Simulation summary

Formula	Space group	experimental value	Method	Volume [Å³ per atom]
Na4Mg2Sn6B9N9Se16	P-6m2	-	r2SCAN+rVV10	20
W2Se3S4	C2	-	r2SCAN+rVV10	23
Ta16Ru7	I4/mmm	-	r2SCAN meta-GGA	17
Mn11RhSe12	C2/m	-	r2SCANh	20
RbPb26Se26F	Cm	-	HSEsol	28
LuSc22MoSe24S24	P1	-	HSEsol	21
SbTe5	P2/m	-	r2SCAN+rVV10	32
YCu3Se3	Pnma	-	HSE06+D3	19
EuGe2-type BaSi2	-	volume 25.20 Å³/atom (diffraction)	r2SCAN meta-GGA	26
Sr4ScIrSb2O12	R-3	-	r2SCAN meta-GGA	13
BeSiN2	I-42d	BeSiN2 (Pna21): volume 8.36 Å³/atom (diffraction)	r2SCAN meta-GGA	9
CsNaIn2F6	Pc	-	r2SCAN meta-GGA	17